How well do first-principles methods describe CaHg2 (P6/mmm)?

### Lattice constant a
| source | value | notes |
|---|---|---|
| experiment | 4.887 Å | AlB2 type |
| r²SCAN | 4.924 Å | calculated |

### Lattice constant c
| source | value | notes |
|---|---|---|
| experiment | 3.573 Å | cell quoted from ICSD entry 58901 |
| r²SCAN | 3.615 Å | calculated |